Computed values

Compound & Symmetry & System & Functional & Remark & Result & experiment \\
\hline
rock-salt NaF & Fm-3m & +2% biaxial strain in the (001) plane, other dimensions held & HSE06@PBE & - & computed band gap 8.49 eV & unstrained NaF (NaCl structure, Fm-3m): band gap 11.6 eV \\
W2N & P-31m & on the lattice of Nb2N & LDA & - & density of states within about 0.2 eV of the Fermi level 0.583 states/eV per atom & - \\
wurtzite AlN & P63mc & at 10 GPa & GW (G0W0@PBE) & - & computed band gap 6.23 eV & AlN (2H, P63mc) at ambient pressure: band gap 6.2 eV (300 K) \\
tetragonal HfO2 & - & biaxially strained by +2% in the (001) plane & PET-OMat-S (machine-learned potential) & - & energy relative to the unstrained cell 15.47 meV/atom; mean in-plane stress, positive in tension 10.66 GPa & - \\
Al2Se3 & R3 & - & PBE0@PBE & - & computed smallest direct gap 2.745 eV & Al2Se3 (defect wurtzite, P63mc): band gap 3.1 eV (300 K) \\
BN & P-6m2 & biaxially strained by +1% in the (0001) plane & GFN1-xTB (tight binding) & without LO-TO splitting & highest zone-center phonon 1196 cm⁻¹ & unstrained BN (hexagonal, AA' stacking, P63/mmc): highest zone-centre phonon 1367 cm⁻¹ (infrared spectroscopy) \\
AlCu & Pm-3m & - & PBEsol & without LO-TO splitting & highest zone-center phonon 254 cm⁻¹ & - \\
ReSnS2Se2 & P3m1 & - & rev-vdW-DF2 & - & density of states within about 0.2 eV of the Fermi level 0.413 states/eV per atom; spin polarisation near the Fermi level 50.04 %; largest spin moment on one atom 0.833 μB & - \\